DFT results

Calculations on FeAu7 in Im-3m with PBE yield a theoretical E_gap of 0.0 eV.
Calculations on CdZnSeTe in Pmm2 (biaxial ε∥ = +2%, (001) plane) with HSE06@PBE yield a theoretical E_gap of 1.5 eV.
Calculations on ZnAl6SiN8 in Pm (biaxial ε∥ = +0.75%, (010) plane) with PBE yield a theoretical E_gap of 3.3 eV.
Calculations on B1 HfC (-3% (001) biaxial strain, out-of-plane dimension fixed) with PBEsol yield a theoretical E_gap of 0.0 eV.
Experiment gives Ba2ZrTiO6 (alloy, Pm-3m) a band gap of 3.3 eV (diffuse reflectance). With HSE06, we obtain for Ba2ZrTiO6 in Fm-3m a theoretical E_gap of 3.8 eV.
Calculations on GeSi3O8 in C2/m with GW (G₀W₀@PBEsol) yield a theoretical E_gap of 6.8 eV.
Calculations on In5AlN4P2 in Cm (+3.6% uniaxial strain along [100]) with HSEsol yield a theoretical E_gap of 0.0 eV.
With PBE, we obtain for Al2AsP in R3m a theoretical E_gap of 1.4 eV.